First-principles data

V₅Ru₆Ge [P2/m] / r²SCAN / shear modulus: 107 GPa / Young's modulus: 281 GPa
Ni₅Cu₄ [P3̄m1] / r²SCAN / shear modulus: 81 GPa / Young's modulus: 214 GPa
NdSc₃Zr₄O₁₄ [R3̄m] / r²SCAN / shear modulus: 88 GPa / Young's modulus: 226 GPa
Hf₃Zr₉O₄ [R32] / r²SCAN / shear modulus: 71 GPa / Young's modulus: 182 GPa
BaCdPF [P4/nmm] / r2SCAN+rVV10 / shear modulus: 31 GPa / Young's modulus: 79 GPa
Ti₅Al₂CN₂ [R3̄m] / r²SCAN / shear modulus: 131 GPa / Young's modulus: 312 GPa
calcium magnesium silicide (CaMgSi) [Pnma] / r2SCAN+rVV10 / shear modulus: 45 GPa / Young's modulus: 106 GPa
distorted perovskite calcium hafnium sulfide / r2SCAN+rVV10 / shear modulus: 46 GPa / Young's modulus: 115 GPa
Tl2Pt2O7 [Fd-3m] / r²SCAN / shear modulus: 93 GPa / Young's modulus: 242 GPa
PaCo₃ [Pm3̄m] / r²SCAN / shear modulus: 72 GPa / Young's modulus: 192 GPa
Sc₃GeSe₂ [Fddd] / r2SCAN+rVV10 / shear modulus: 58 GPa / Young's modulus: 142 GPa
PrIn₂Sn [P4/mmm] / r²SCAN / shear modulus: 25 GPa / Young's modulus: 65 GPa
B1 baria / PBEsol / shear modulus: 38 GPa / Young's modulus: 97 GPa; vs measured: shear modulus 35.4 GPa
MgCd3(CO3)4 [R-3] / r2SCAN+rVV10 / shear modulus: 44 GPa / Young's modulus: 118 GPa
ZnHfCl₆ [P3̄1c] / r2SCAN+rVV10 / shear modulus: 10 GPa / Young's modulus: 26 GPa
Pt8Sb [I4/mmm] / r²SCAN / shear modulus: 47 GPa / Young's modulus: 133 GPa
titanium diarsenide (TiAs₂) [Pnnm] / r²SCAN / shear modulus: 75 GPa / Young's modulus: 185 GPa
Cu16Cd7FeO32 [I-4] / r2SCAN+U / shear modulus: 57 GPa / Young's modulus: 152 GPa
TiCo₂B₄ [Immm] / r²SCAN / shear modulus: 204 GPa / Young's modulus: 495 GPa
Pb₂Sb₂Te₅ [P3̄m1] / r2SCAN+rVV10 / shear modulus: 23 GPa / Young's modulus: 56 GPa
La₃FeO₆ [Cmc2₁] / r2SCAN+U / shear modulus: 47 GPa / Young's modulus: 125 GPa
Zr4GaN2 [Cmcm] / r²SCAN / shear modulus: 100 GPa / Young's modulus: 252 GPa
TiSn4O10 [P-1] / r²SCAN / shear modulus: 102 GPa / Young's modulus: 264 GPa
CeNi2Si2 [I4/mmm] / r²SCAN / shear modulus: 72 GPa / Young's modulus: 184 GPa
strontium monoaluminate (SrAl₂O₄) [P2₁] / r2SCAN+rVV10 / shear modulus: 49 GPa / Young's modulus: 124 GPa
Cu₂MnSiTe₄ [I4̄2m] / r²SCAN / shear modulus: 23 GPa / Young's modulus: 60 GPa
Hf4Sn2CN [P-3m1] / r²SCAN / shear modulus: 93 GPa / Young's modulus: 232 GPa
Lu₈NiGe₃O₂₀ [P1] / r²SCAN / shear modulus: 53 GPa / Young's modulus: 130 GPa
Ba₃Ge₅ [Cmcm] / LDA / shear modulus: 27 GPa / Young's modulus: 67 GPa
sulvanite-type copper tantalum sulfide / r2SCAN+rVV10 / shear modulus: 28 GPa / Young's modulus: 70 GPa
Zr5CrSb2 [I4/mcm] / r²SCAN / shear modulus: 56 GPa / Young's modulus: 144 GPa
LiPd₃Si₂ [P2₁/m] / r²SCAN / shear modulus: 41 GPa / Young's modulus: 111 GPa